First-principles data

r2SCAN+SOC predicts that Pd substituting for Ir (6-fold site) in Ir3Ni5Si8 (Cm) (1 in 6) has a DOS near E_F (about ±0.4 eV) of 0.236 states/eV per atom.

PBEsol predicts that zirconium-site sodium in ZrRu₃C (zirconium ruthenium carbide) (Pm3̄m) (1 in 8) has a ΔE_sub of 3.79 eV.

BEEF-vdW predicts that the (010) surface of LiAg3Ru2O6 (C2/m) (8.9 Å film) has a DOS near E_F (about ±0.2 eV) of 0.366 states/eV per atom, a spin polarisation of the electronic states near the Fermi level of -43.34 % and a highest spin magnetic moment among all atomic sites of 1.149 μB.

r2SCAN predicts that Mg3Pt3Al2 (P63/mcm) has a unit cell dimension a of 7.606 Å and a lattice parameter c of 5.253 Å.

HSE06 predicts that the Y-Zr-Zn compound YZrZn₆ (P6̄m2) has a DOS near E_F (about ±0.4 eV) of 0.341 states/eV per atom.

HSE06 gives a (001)-oriented surface of Fe-Zn compound FeZn₂ (Cmcm) (4.2 Å film) a magnetization M of 0.98 μ_B/atom.

N12 gives Zn8InGa3Mg4 (P-1) (remark: doubtful: it includes the strain energy of another functional's geometry) an E_f of 0.00 eV/atom.

HSE06 gives aluminum-site antimony in AlN (aluminum nitride) (Fm3̄m) (1 in 27) a calculated width of the largest electronic gap close to E_F of 3.321 eV and a calculated energy gap between occupied and unoccupied states of 3.321 eV. When undoped AlN (phase not stated) is measured, the band gap is 6.28 eV (5 K, direct, optical absorption).

r2SCAN predicts that Zn₃Mo₂O₉ (zinc molybdenum oxide) (P2₁/m) has a unit cell dimension a of 7.755 Å, a unit-cell edge length b of 7.103 Å, a lattice parameter c of 8.365 Å and a lattice angle β of the conventional cell of 117.3 °. Experimentally, it has a = 7.757, b = 7.132, c = 8.37 Å (diffraction, on the paper's own axes).

PBEsol gives a neutral zinc-on-ruthenium antisite in Ti-Ru-Rh-Zn compound TiRuRhZn (P4mm) (32-atom cell) a DOS near E_F (about ±0.4 eV) of 0.439 states/eV per atom.

r2SCAN gives the (11-20) surface of Hf4InC2Sb (P-6m2) (6.7 Å film) a WF of 3.66 eV.

HSE06 gives a (101)-oriented surface of CuAlSe₂ (copper aluminum selenide) (P4₂/m) (8.3 Å film) an E_surf of 0.35 J m-2.

DD-RSH-CAM predicts that ZnIn2TiO6 (R3) has a calculated width of the largest electronic gap close to E_F of 5.169 eV and a calculated energy gap between occupied and unoccupied states of 5.169 eV.

HSE06 predicts that MgIn₂As₂ (magnesium indium arsenide) (P6₃/mmc) has a DOS near E_F (about ±0.2 eV) of 0.046 states/eV per atom.

r2SCAN+D3(BJ) gives a two-dimensional (2D) nanosheet of BiSbSe₂Te (R3m) (1 layer) an E_vac − E_VBM of 5.80 eV.

PBEsol predicts that a neutral In-on-Sb antisite (site 7 of 7) in InGa6Sb7 (P1) (28-atom cell, from the pure elements) (remark: doubtful) has a defect formation energy of 1.22 eV.

SevenNet-0 (machine-learned potential) predicts that a neutral germanium vacancy defect (site 5 of 10) in SnGe₁₀Si (Cm) (36-atom cell, from the pure elements) (remark: doubtful: a label or description may not fit the structure that was computed) has a defect formation energy of 0.89 eV.

DD-r2SCANH gives ordered KTe₀.₅S₁.₅ (P2₁/c) a calculated width of the largest electronic gap close to E_F of 4.300 eV and a calculated energy gap between occupied and unoccupied states of 4.300 eV.

r2SCAN predicts that CdHg₄S₂Te₃ (Cm) has a calculated bandgap of 0.00 eV.

r2SCAN predicts that a (110)-oriented surface of CsCl-type ScZn (7.0 Å film) has an E_surf of 1.44 J m-2.

vdW-DF-C09 gives In₆TaVO₈ (indium tantalum vanadium oxide) (Pmm2) (remark: doubtful: the cell and its end members may not have kept one structure) a mixing enthalpy with respect to Imm2 In₃VO₄ and Imm2 In₃TaO₄ of 3.468 meV atom⁻¹.

PBEsol+DMFT gives a neutral Ni-on-Si antisite in SrNi3Si2 (P63/mmc) (36-atom cell) a largest paramagnetic-state d-shell local moment at long times of 0.155 μB and a largest unscreened (instantaneous) d-shell local moment of 1.012 μB.

HSE06+D3(BJ) predicts that sulfur-site phosphorus (site 2 of 4) in Hf₂S₂SeTe (P1) (1 in 8) has a DOS near E_F (about ±0.4 eV) of 0.146 states/eV per atom.

MS-B86bl gives a (110)-oriented surface of Ni-Cu-Al compound Ni₃CuAl₂ (P4/mmm) (6.1 Å film) (remark: doubtful: it includes the strain energy of another functional's geometry) an E_surf of 1.74 J m-2.

r2SCAN predicts that copper-site nickel in Rh-Pt-Cu-Al compound RhPtCuAl (F4̄3m) (1 in 8) (remark: doubtful) has a total spin moment m_s of the cell of 1.587 μB.

PBEsol predicts that the Co-Cu-Al compound CoCu₃Al₅ (I4̄m2) has a transverse wave speed c_T in a polycrystalline solid of 2.804 km s⁻¹ and a Debye temperature derived from elastic moduli of 380.4 K.

r2SCAN predicts that Ga₃PAs₂ (C2) has a unit cell dimension a of 12.50 Å, a unit-cell edge length b of 5.589 Å, a lattice parameter c of 7.916 Å, a theoretical density of 4.938 g cm⁻³, a mean nearest-neighbour distance of 2.399 Å and a lattice angle β of the conventional cell of 108.4 °.

PBEsol predicts that the (11-20) surface of RuRhCoAl (P3m1) (6.8 Å film) has a magnetization M of 0.60 μ_B/atom.

vdW-DF-C09 gives a (110)-oriented surface of La-Pd-Sn compound LaPd₂Sn₂ (C2/m) (13.0 Å film) a WF of 4.34 eV.

r2SCAN+rVV10 predicts that a neutral B vacancy in CsBC4N4 (C2/c) (40-atom cell) has a calculated width of the largest electronic gap close to E_F of 4.483 eV and a calculated energy gap between occupied and unoccupied states of 0.632 eV.

HSE06 gives a (110)-oriented surface of Sc-Fe-Cu compound Sc₈FeCu₂ (C2/m) (13.4 Å film) a DOS near E_F (about ±0.2 eV) of 0.515 states/eV per atom.

MACE-MPA-0 (machine-learned potential) predicts that zinc-site rhenium in ZnTe (zinc telluride) (1 in 16) has a ΔE_sub of 4.05 eV.